PBEsol gives tetragonal InNi3 (I4/mmm, tetragonal) (remark: without LO-TO splitting) a highest phonon wavenumber at q = 0 (without LO–TO splitting) of 261 cm-1.
HSE06 gives cubic CuNiTe (F-43m, cubic) (-2% biaxial strain in the (001) plane) a DOS within ~0.2 eV of EF of 0.385 states/eV per atom, an average band velocity magnitude at EF of 7.813 10⁵ m/s, an E_strain of 2.834 meV atom⁻¹ and an average in-plane stress (tensile positive) of -1.464 GPa.
PBEsol predicts that In2BNP2 (Cm) has a ΔHf of -0.09 eV/atom.
LDA predicts that BN (P-6m2) (at 4.5 GPa) has a volume of 7.9 Å³ per atom. As measured, BN (F-43m) at ambient pressure has a volume of 5.91 Å³/atom (diffraction).